| compound | symmetry | case | theory | remark | result | experimental value |
|---|---|---|---|---|---|---|
| MgGeSb2O8 | C2/m | - | GGA-PBEsol | - | polycrystalline shear modulus in the Voigt-Reuss-Hill approximation 32.21 GPa; E_Hill 83.27 GPa; VRH Poisson's ratio 0.292; speed of sound (longitudinal, polycrystalline) 4.599 km s⁻¹; aggregate shear-wave velocity VS 2.490 km s⁻¹ | - |
| tetragonal K2ZnCl4 | I4/mmm | on the lattice of Rb2ZnCl4 | HSE06 | - | calculated lowest direct bandgap 4.957 eV | - |
| cubic La3AlS | Pm-3m | - | MACE-MPA-0 (machine-learned potential) | - | V/N 32.7 A^3/atom | - |
| rhombohedral KLuTe2 | R-3m | - | GGA-PBEsol | - | reciprocal of the direction-averaged inverse hole effective mass 0.284 m_0; polycrystalline shear modulus in the Voigt-Reuss-Hill approximation 19.54 GPa; E_Hill 48.50 GPa; C11 61.82 GPa; C12 16.12 GPa | - |
| tetragonal GaAl2As2Sb | I-4m2 | +0.75% uniaxial strain along [100] | GW (G₀W₀@PBEsol) | - | calculated lowest direct bandgap 1.693 eV | - |
| YAlN2 | P3m1 | +3% uniaxial strain along [1-100], other dimensions held | QSGW | - | calculated lowest direct bandgap 3.938 eV | - |
| orthorhombic SiSSe | Ima2 | +2% biaxial strain in the (010) plane, other dimensions held | B1WC | - | calculated VBM–CBM gap 3.63 eV | - |
| GaAl5N6 | P3m1 | -1% uniaxial strain along [0001] | r²SCAN | without LO-TO splitting | highest Γ-point phonon frequency 891 cm^-1 | - |
| tetragonal WRu2Ga | P4/mmm | - | PET-OMat-S (machine-learned potential) | - | lowest optical phonon frequency at Γ (imaginary shown as negative) 147.2 cm^-1 | - |
| Zr6NiInGa | P-6 | - | r²SCAN | - | V/N 20.8 A^3/atom | - |
| PbSn4S5 | R-3m | - | r²SCAN | - | lowest optical phonon frequency at Γ (imaginary shown as negative) -69.22 cm^-1 | - |
| rhombohedral Sn2Ge5C | R3m | - | GFN1-xTB (tight binding) | - | lowest optical phonon frequency at Γ (imaginary shown as negative) 11.48 cm^-1 | - |
| orthorhombic Ni2Al | Cmc21 | at 5 GPa | r²SCAN | - | V/N 11.3 A^3/atom | - |
| trigonal Ta2WSnSe8 | P3m1 | - | rVV10 | without LO-TO splitting | highest Γ-point phonon frequency 264 cm^-1 | - |
| orthorhombic HfPdSn | Cmcm | - | GGA-PBEsol | - | calculated VBM–CBM gap 0.00 eV | - |
| trigonal ordered Sc0.5Al0.5N | P3m1 | -1.6% biaxial strain in the (0001) plane | r²SCAN | - | cell parameter a 3.252 Å; c-axis length 10.64 Å; density ρ 3.406 g cm⁻³; mean nearest-neighbour (NN) spacing 1.947 Å; smallest first-neighbour distance of scandium 2.018 Å; largest Sc–ligand distance in the first coordination shell 2.156 Å | - |
| tetragonal Ta2Mo4CrWN4 | I4mm | - | r²SCAN | - | density of electronic states g(E) within roughly 0.4 eV on either side of the Fermi level 0.323 states/eV per atom; spin polarization near the Fermi level 21.25 %; frequency of the highest optical mode at Γ in the computed cell 603.4 cm^-1; highest spin moment of any atom 2.756 μ_B | - |
| PbHgSe2 | P3m1 | - | PBEsol+D3(BJ) | doubtful: it includes the strain energy of another functional's geometry | heat of formation -0.13 eV/atom | - |
| monoclinic CaTa2O6 | C2/m | - | SevenNet-l3i5 (machine-learned potential) | - | bulk modulus B0 95 GPa | - |
| BeCd2Te3 | P3m1 | - | r2SCAN+rVV10 | doubtful: it includes the strain energy of another functional's geometry | heat of formation -0.41 eV/atom | - |
| tetragonal ordered Cd0.6Zn0.4Te | I-4m2 | - | AK13 | - | reciprocal of the direction-averaged inverse hole effective mass 0.334 m_0 | - |
| tetragonal ScAuGaAl4 | P4/mmm | - | GGA-PBEsol | - | bulk modulus B0 91 GPa | - |
| Mn6GaSn2Si3 | Cmmm | at 16 GPa | r²SCAN | - | calculated VBM–CBM gap 0.00 eV | - |
| wurtzite InP | P63mc | -4.5% biaxial strain in the (10-10) plane | r2SCAN0 | - | calculated VBM–CBM gap 2.18 eV | InP (P63mc): band gap = 1.42 eV (nanostructure, 300 K, photoluminescence) |